First-principles data

Ba2AlTaO6 (Fm-3m) (at 15 GPa) was studied in evGW0@PBEsol, where its computed smallest direct gap equals 5.656 eV. Within rev-vdW-DF2, ZnGeS2 (R3m, #160) is found to have a computed smallest direct gap of 1.486 eV. Within DFT-HSE06, Au2HgSnTeSe3 (Cm, #8) (remark: doubtful) is found to have a computed smallest direct gap of 0.229 eV. NaCu3TiS4 (P-43m, #215) was studied in DD-r2SCANH, where its computed smallest direct gap equals 3.405 eV. CdAs2 (I4122) (-4.5% biaxial strain in the (110) plane) was studied in DFT-HSE06, where its computed smallest direct gap equals 1.593 eV, its energy relative to the unstrained cell equals 37.60 meV/atom and its mean in-plane stress, positive in tension equals -5.667 GPa. ordered Mg0.25Zn0.75S (R3m, #160) was studied in B1WC, where its computed smallest direct gap equals 3.265 eV. In the lab, Mg0.25Zn0.75S (alloy, P63mc) shows a band gap of 3.95 eV (film, 300 K, optical transmission). Within DFT (LDA), Na2O (sodium oxide) (Pnma, #62) is found to have a computed smallest direct gap of 1.964 eV. Within DFT-HSE06, AuIrS2 (R-3m, #166) (-1% uniaxial strain along [0001]) is found to have a computed smallest direct gap of 2.652 eV, an energy relative to the unstrained cell of 1.619 meV/atom and a uniaxial stress, positive in tension of -2.676 GPa. Within DFT-HSE06, Pb4S2SeTe (I-4m2) is found to have a computed smallest direct gap of 0.554 eV. BeCdSe2 (P-4m2, #115) was studied in DFT-PBEsol, where its computed smallest direct gap equals 1.483 eV. Cu2SnSTeSe (P21, #4) was studied in DFT-HSE06, where its computed smallest direct gap equals 0.440 eV. In2AlSb3 (P3m1, #156) was studied in DFT-HSE06, where its computed smallest direct gap equals 0.783 eV.